[HSE] Sc3In2GaN6 (Pm), Zr substituting for Sc (site 3 of 3), 1 in 12: computed maximum gap around the Fermi energy = 1.839 eV, computed HOMO-LUMO gap = 0.000 eV
[HSE] Cu2ZnSiS2Te2 (C2), Se atom occupying a S lattice site, 1-in-8 replacement: computed maximum gap around the Fermi energy = 1.711 eV, computed HOMO-LUMO gap = 1.711 eV
[GW (G₀W₀@r2SCAN)] KSrBrI2 (Cmcm), neutral antisite Sr on the I sublattice, supercell size: 30 atoms: computed maximum gap around the Fermi energy = 3.102 eV, computed HOMO-LUMO gap = 1.419 eV
[DD-PBE0] MnBiVO5 (P1), Hf atom occupying a vanadium lattice site, 1-in-4 replacement: computed maximum gap around the Fermi energy = 2.545 eV, computed HOMO-LUMO gap = 2.545 eV, total spin moment ms of the cell = 1 Bohr magnetons, highest spin moment of any atom = 4.344 Bohr magnetons; vs measured: undoped MnBiVO5 (P-1): band gap 1.8 eV (powder, diffuse reflectance)